DFT results

Ga4SeS3 in P3m1, +1% biaxial strain in the (0001) plane by PBE+D3(BJ) → volume 22.5 Å³ per atom
D019 YAl3 in P63/mmc by DFT-r2SCAN → volume 19.6 Å³ per atom
RuNiGe in P63/mmc by PET-OMat-S (machine-learned potential) → volume 13.2 Å³ per atom
Cs3MgBr5 in I4/mcm by SevenNet-0 (machine-learned potential) → volume 42.7 Å³ per atom
K4PCl in R-3m by DFT-PBEsol → volume 37.3 Å³ per atom
CaNi2B2O7 in R-3c by PBE+U → volume 13.9 Å³ per atom
CrB in Cmcm by DFT-PBEsol → volume 8.2 Å³ per atom [experimental value: volume 8.55 Å³/atom (diffraction)]
Ba2TiSnO6 in Pmm2, (010) biaxial strain, ε = +0.5% by DFT-PBEsol → volume 13.5 Å³ per atom
VMoN2 in P3m1, -1.5% biaxial strain in the (0001) plane by MACE-MPA-0 (machine-learned potential) → volume 9.3 Å³ per atom
BaCaNb2O6 in P4/mmm by DFT-PBEsol → volume 13.1 Å³ per atom
InAl2NP2 in P3m1 by revPBE+D3(BJ) → volume 18.1 Å³ per atom
TiW2Si2C5 in R3m by MACE-MPA-0 (machine-learned potential) → volume 11.9 Å³ per atom
Hf3SnO8 in Amm2 by PET-OMat-S (machine-learned potential) → volume 11.5 Å³ per atom
TaZrTi2N4 in C2/m by DFT-r2SCAN → volume 10.4 Å³ per atom
NbZr2SiO8 in P-4m2 by DFT-PBE → volume 10.9 Å³ per atom
R8 Ge by DFT-PBE → volume 21.6 Å³ per atom [experimental value: Ge (Fd-3m): volume 22.63 Å³/atom (diffraction)]
As in Pm-3m by SCAN → volume 19.6 Å³ per atom [experimental value: As (R-3m): volume 21.53 Å³/atom (diffraction)]
Cu2ScGaO4 in P-3m1 by DFT (LDA) → volume 11.5 Å³ per atom
hcp Al in P63/mmc by DFT-PBE → volume 16.7 Å³ per atom [experimental value: Al (Fm-3m): volume 16.60 Å³/atom (diffraction)]
AuAgCd2 in Fm-3m by DFT-PBE → volume 19.4 Å³ per atom [experimental value: volume 18.35 Å³/atom (diffraction)]
CdZnSSe in P3m1 by PET-MAD-S 1.6 (machine-learned potential) → volume 24.0 Å³ per atom
WMoN2 in P63/mmc, +0.75% uniaxial strain parallel to [0001] by PET-OMat-S (machine-learned potential) → volume 10.2 Å³ per atom
ZrHfO4 in P-4m2 by DFT-PBEsol → volume 10.9 Å³ per atom
SiSe2 in P63/mmc by rev-vdW-DF2 → volume 20.4 Å³ per atom [experimental value: SiSe2 (Ibam): volume 28.25 Å³/atom (diffraction)]